Computed values

Calculations on Ta₂W₉Mo [P3̄m1] (-0.8% (112̄0) biaxial strain) with r2SCAN yield a unit-cell edge length a of 4.484 angstrom, a length of lattice vector c of 10.99 angstrom, a mass per unit volume of 18.20 g cm⁻³, an avg. NN distance rNN of 2.724 angstrom, a smallest first-neighbour distance of molybdenum of 2.709 angstrom and a maximum first-shell bond length around molybdenum of 2.756 angstrom. Calculations on 2H-tantalum disulphide with r2SCAN+D3(BJ) yield a unit-cell edge length a of 3.319 angstrom, a length of lattice vector c of 12.10 angstrom, a mass per unit volume of 7.050 g cm⁻³, an avg. NN distance rNN of 2.466 angstrom, a smallest first-neighbour distance of sulfur of 2.466 angstrom and a maximum first-shell bond length around sulfur of 2.466 angstrom. In experiments on it, a = 3.315 Å (2H) and the density is 6.86 g/cm³ (hexagonal). With PBEsol, we obtain for Ti₂Mo₅Co [Pmmm] (+1% uniaxial deformation along [100]) a unit-cell edge length a of 3.143 angstrom, a cell length b of 4.357 angstrom, a length of lattice vector c of 8.605 angstrom, a mass per unit volume of 8.941 g cm⁻³, an avg. NN distance rNN of 2.620 angstrom and a smallest first-neighbour distance of cobalt of 2.592 angstrom. With PBEsol, we obtain for Hg₅Se₄Te [P3m1] a unit-cell edge length a of 4.397 angstrom, a length of lattice vector c of 35.98 angstrom, a mass per unit volume of 7.972 g cm⁻³ and an avg. NN distance rNN of 2.679 angstrom. With r2SCAN, we obtain for Pb₃MgSe₄ [R3̄m] (+1.5% uniaxial deformation along [11̄00]) a unit-cell edge length a of 4.274 angstrom, a length of lattice vector c of 41.90 angstrom, a mass per unit volume of 7.298 g cm⁻³, an avg. NN distance rNN of 2.969 angstrom, a smallest first-neighbour distance of lead of 3.055 angstrom and a maximum first-shell bond length around lead of 3.100 angstrom. Calculations on 2H-LiTaS₂ with r2SCAN yield a unit-cell edge length a of 3.348 angstrom, a length of lattice vector c of 12.90 angstrom, a mass per unit volume of 6.686 g cm⁻³, an avg. NN distance rNN of 2.505 angstrom, a smallest first-neighbour distance of sulfur of 2.492 angstrom and a maximum first-shell bond length around sulfur of 2.542 angstrom. With PBEsol, we obtain for ScV₂Ga₄ [I4/mmm] (P = 8 GPa) a unit-cell edge length a of 6.305 angstrom, a length of lattice vector c of 5.028 angstrom, a mass per unit volume of 7.074 g cm⁻³, an avg. NN distance rNN of 2.536 angstrom and an average nearest-neighbor distance at the 10-coordinate V site of 2.582 angstrom. Experimentally, ScV2Ga4 (I4/mmm) at ambient pressure has a = 6.432, c = 5.216 Å (experimental value quoted from Grin et al.). Calculations on CCl2F2 [Fdd2] (at 2 GPa) with HSE06+D3 yield a unit-cell edge length a of 9.888 angstrom, a cell length b of 14.40 angstrom, a length of lattice vector c of 4.871 angstrom, a mass per unit volume of 2.316 g cm⁻³, an avg. NN distance rNN of 1.499 angstrom and a smallest first-neighbour distance of chlorine of 1.732 angstrom. Experimentally, CCl2F2 (Fdd2) has a = 10.168, b = 14.964, c = 5.1 Å (1.5 K, powder neutron diffraction, on the paper's own axes). With r2SCAN, we obtain for BaMgZn₂ [R3m] (-2% uniaxial deformation along [0001]) a unit-cell edge length a of 4.516 angstrom, a length of lattice vector c of 18.41 angstrom, a mass per unit volume of 4.481 g cm⁻³, an avg. NN distance rNN of 2.862 angstrom, a smallest first-neighbour distance of zinc of 2.609 angstrom and a maximum first-shell bond length around zinc of 2.792 angstrom. With HSE06+D3, we obtain for Hf₂TiSe₆ [C2/m] (+0.5% uniaxial deformation along [010]) a unit-cell edge length a of 14.06 angstrom, a cell length b of 3.694 angstrom, a length of lattice vector c of 8.941 angstrom, a mass per unit volume of 6.604 g cm⁻³, an avg. NN distance rNN of 2.598 angstrom and a smallest first-neighbour distance of selenium of 2.554 angstrom. Calculations on Cs2MnF6 [P-3m1] with PBEsol yield a unit-cell edge length a of 6.060 angstrom, a length of lattice vector c of 4.991 angstrom, a mass per unit volume of 4.548 g cm⁻³, an avg. NN distance rNN of 2.100 angstrom, a smallest first-neighbour distance of cesium of 3.073 angstrom and a maximum first-shell bond length around cesium of 3.200 angstrom. As measured, Cs2MnF6 (K2PtCl6 type, Fm-3m) has a density of 4.068 g/cm³ (X-ray density). With r2SCAN, we obtain for MoRu₆Co [Cmm2] (+1.6% uniaxial deformation along [010]) a unit-cell edge length a of 5.390 angstrom, a cell length b of 8.642 angstrom, a length of lattice vector c of 4.643 angstrom, a mass per unit volume of 11.69 g cm⁻³, an avg. NN distance rNN of 2.635 angstrom and a smallest first-neighbour distance of ruthenium of 2.621 angstrom. Calculations on RhSn₂ [Cmce] (+2% uniaxial deformation along [100]) with r2SCAN yield a unit-cell edge length a of 12.55 angstrom, a cell length b of 6.297 angstrom, a length of lattice vector c of 6.286 angstrom, a mass per unit volume of 9.098 g cm⁻³, an avg. NN distance rNN of 2.769 angstrom and a smallest first-neighbour distance of rhodium of 2.767 angstrom. In experiments on unstrained RhSn2 (CoGe2 type), the density is 9.39 g/cm³ (low-temperature form). With r2SCAN, we obtain for La4O3 [I4/mmm] (+1% biaxial strain in the (001) plane) a unit-cell edge length a of 5.180 angstrom, a length of lattice vector c of 10.45 angstrom, a mass per unit volume of 7.151 g cm⁻³, an avg. NN distance rNN of 2.565 angstrom, a smallest first-neighbour distance of lanthanum of 2.530 angstrom and a maximum first-shell bond length around lanthanum of 2.612 angstrom. Calculations on α-Bi2O3 [P21/c] (-1% uniaxial strain along [100]) with r2SCAN yield a unit-cell edge length a of 5.822 angstrom, a cell length b of 8.235 angstrom, a length of lattice vector c of 7.497 angstrom, a mass per unit volume of 9.316 g cm⁻³, an avg. NN distance rNN of 2.159 angstrom and a smallest first-neighbour distance of bismuth of 2.133 angstrom. As measured, Bi2O3 (alpha, monoclinic, P21/c) has a = 5.849, b = 8.164, c = 7.504 Å (300 K, synchrotron powder XRD, on the paper's own axes). As measured, unstrained Bi2O3 (bismite, P21/c) has a density of 9.37 g/cm³. With PBEsol, we obtain for MoPt2-type VPt2 [Immm] a unit-cell edge length a of 2.711 angstrom, a cell length b of 3.780 angstrom, a length of lattice vector c of 8.302 angstrom, a mass per unit volume of 17.22 g cm⁻³ and an avg. NN distance rNN of 2.673 angstrom. Experiment gives VPt2 (Immm) a = 2.73, b = 3.8, c = 8.323 Å (diffraction, on the paper's own axes). With r2SCAN, we obtain for Ag₂ZnSiO₄ [Pc] (+0.8% (001) biaxial strain) a unit-cell edge length a of 5.519 angstrom, a cell length b of 5.501 angstrom, a length of lattice vector c of 8.751 angstrom, a mass per unit volume of 5.919 g cm⁻³, an avg. NN distance rNN of 1.849 angstrom and a smallest first-neighbour distance of silicon of 1.634 angstrom. In experiments on Ag2ZnSiO4 (Pc), a = 5.42 Å (powder X-ray diffraction, on the paper's own axes). With r2SCAN, we obtain for RhSn4 [P3121] a unit-cell edge length a of 6.835 angstrom, a length of lattice vector c of 8.653 angstrom, a mass per unit volume of 8.221 g cm⁻³, an avg. NN distance rNN of 2.763 angstrom, a smallest first-neighbour distance of tin of 2.730 angstrom and a maximum first-shell bond length around tin of 3.370 angstrom. When it is measured, a = 6.774, c = 8.614 Å (single crystal, single-crystal X-ray diffraction). With r2SCAN, we obtain for Ge3Si2C [P3m1] (at 8 GPa) a unit-cell edge length a of 3.594 angstrom, a length of lattice vector c of 18.14 angstrom, a mass per unit volume of 4.681 g cm⁻³, an avg. NN distance rNN of 2.144 angstrom, a smallest first-neighbour distance of silicon of 1.891 angstrom and a maximum first-shell bond length around silicon of 2.356 angstrom. With PBEsol, we obtain for CuGaClBr₃ [P1] a unit-cell edge length a of 5.654 angstrom, a cell length b of 5.735 angstrom, a length of lattice vector c of 6.525 angstrom and a mass per unit volume of 4.031 g cm⁻³. With HSE06+D3, we obtain for C4H12Al2B12Cl12 [P21/c] (at 2 GPa) a unit-cell edge length a of 8.598 angstrom, a cell length b of 9.946 angstrom, a length of lattice vector c of 13.43 angstrom, a mass per unit volume of 1.947 g cm⁻³, an avg. NN distance rNN of 1.515 angstrom and a smallest first-neighbour distance of boron of 1.738 angstrom. As measured, C4H12Al2B12Cl12 (P21/c) has a = 8.907, b = 10.447, c = 14.033 Å (single crystal, 100 K, single-crystal X-ray diffraction, on the paper's own axes). Calculations on digallium trisulfide [R3̄m] with r2SCAN+D3(BJ) yield a unit-cell edge length a of 3.523 angstrom, a length of lattice vector c of 26.21 angstrom, a mass per unit volume of 4.167 g cm⁻³, an avg. NN distance rNN of 2.391 angstrom, a smallest first-neighbour distance of gallium of 2.328 angstrom and a maximum first-shell bond length around gallium of 2.328 angstrom. In experiments on Ga2S3 (monoclinic, wurtzite superstructure, Cc), the density is 3.77 g/cm³. With r2SCAN, we obtain for Ba2FeTaO6 [P4/mmm] (+1.6% biaxial strain in the (001) plane) (remark: not the ground state) a unit-cell edge length a of 4.089 angstrom, a length of lattice vector c of 8.198 angstrom, a mass per unit volume of 7.360 g cm⁻³, an avg. NN distance rNN of 2.160 angstrom, a smallest first-neighbour distance of iron of 2.044 angstrom and a maximum first-shell bond length around iron of 2.147 angstrom. With r2SCAN, we obtain for Ca2Ga6SiGe [Amm2] a unit-cell edge length a of 6.339 angstrom, a cell length b of 6.318 angstrom, a length of lattice vector c of 10.04 angstrom, a mass per unit volume of 4.947 g cm⁻³ and an avg. NN distance rNN of 2.663 angstrom.